Simulation summary

Au-Sn compound Au5Sn2 in P4/mmm, No. 123 / MACE-MPA-0 (machine-learned potential) / shear modulus (Hill average) 3.46 GPa / Young's modulus (Hill average) 10.22 GPa / elastic constant C11 84.95 GPa / elastic constant C12 77.20 GPa / elastic constant C13 78.51 GPa / elastic constant C33 88.66 GPa
Mg2Rb2AsSb in P4mm, No. 99 / N12 / shear modulus (Hill average) 14.68 GPa / Young's modulus (Hill average) 35.21 GPa / elastic constant C11 54.99 GPa / elastic constant C12 6.97 GPa / elastic constant C13 10.35 GPa
Co3W2MoV3Ti3 in Imm2, No. 44 / SevenNet-0 (machine-learned potential) / shear modulus (Hill average) 33.42 GPa / Young's modulus (Hill average) 95.21 GPa / highest zone-centre vibration of the computed cell 264.7 cm⁻¹ / energy of mixing from TiVMoCo and TiVWCo in the F-43m structure -3.029 meV/atom / Poisson's ratio (Hill average) 0.424 / longitudinal speed of sound in a polycrystal 5.227 km/s
gallium(III) nitride in Cmc21, No. 36 / r²SCAN / shear modulus (Hill average) 111.3 GPa / Young's modulus (Hill average) 280.4 GPa / Poisson's ratio (Hill average) 0.260 / longitudinal speed of sound in a polycrystal 7.509 km/s / transverse speed of sound in a polycrystal 4.279 km/s / elastic Debye temperature 628.5 K; vs measured: GaN (P63mc): shear modulus 118 GPa, Poisson's ratio 0.183 (298 K), transverse speed of sound 4.444 km/s (single crystal, average of measured single-crystal elastic constants), Debye temperature 600 K (298 K); GaN (wurtzite, P63mc): Young's modulus 287 GPa, longitudinal speed of sound 8 km/s
Mg3ZnGe2O8 in R-3m / GGA-PBEsol / shear modulus (Hill average) 91.30 GPa / Young's modulus (Hill average) 232.7 GPa / highest zone-centre vibration of the computed cell 741.4 cm⁻¹ / energy of mixing from Mg2GeO4 and Zn2GeO4 in the Fd-3m structure -4.029 meV/atom / Poisson's ratio (Hill average) 0.275 / longitudinal speed of sound in a polycrystal 7.818 km/s
potassium mercury tin telluride (K2HgSnTe4) in I-42m, No. 121 / PET-OMAD-S (machine-learned potential) / shear modulus (Hill average) 8.74 GPa / Young's modulus (Hill average) 22.73 GPa / elastic constant C11 35.31 GPa / elastic constant C12 15.21 GPa / elastic constant C13 6.25 GPa / elastic constant C33 44.06 GPa
Pt-Pd compound Pt5Pd3 in R-3m, No. 166 / PET-MAD-S 1.6 (machine-learned potential) / shear modulus (Hill average) 38.82 GPa / Young's modulus (Hill average) 109.4 GPa / elastic constant C11 269.0 GPa / elastic constant C12 172.1 GPa / elastic constant C13 161.9 GPa / elastic constant C33 269.7 GPa
BaAuZn2Si in I4mm / PET-OMat-S (machine-learned potential) / shear modulus (Hill average) 25.24 GPa / Young's modulus (Hill average) 66.06 GPa / elastic constant C11 90.51 GPa / elastic constant C12 31.98 GPa / elastic constant C13 46.71 GPa / elastic constant C33 87.42 GPa
MoRu2IrAl2 in I4mm / PET-OMAD-S (machine-learned potential) / shear modulus (Hill average) 117.3 GPa / Young's modulus (Hill average) 303.0 GPa / highest zone-centre vibration of the computed cell 386.3 cm⁻¹ / energy of mixing from MoIr3Al2 and MoRu3Al2 in the P4/mmm structure -6.738 meV/atom / Poisson's ratio (Hill average) 0.291 / longitudinal speed of sound in a polycrystal 5.993 km/s
calcium lead telluride (Ca4PbTe5) in I4/mmm, No. 139 / PET-OMAD-S (machine-learned potential) / shear modulus (Hill average) 23.98 GPa / Young's modulus (Hill average) 60.10 GPa / elastic constant C11 71.48 GPa / elastic constant C12 37.99 GPa / elastic constant C13 12.31 GPa / elastic constant C33 97.04 GPa
CdSrS2O8 in P-3m1, No. 164 / MACE-MPA-0 (machine-learned potential) / shear modulus (Hill average) 18.49 GPa / Young's modulus (Hill average) 49.96 GPa / elastic constant C11 95.12 GPa / elastic constant C12 52.33 GPa / elastic constant C13 36.07 GPa / elastic constant C33 74.38 GPa
Al2SbBi in P-4m2, No. 115 / GGA-PBEsol / shear modulus (Hill average) 25.76 GPa / Young's modulus (Hill average) 65.63 GPa / elastic constant C11 87.83 GPa / elastic constant C12 20.76 GPa / elastic constant C13 36.52 GPa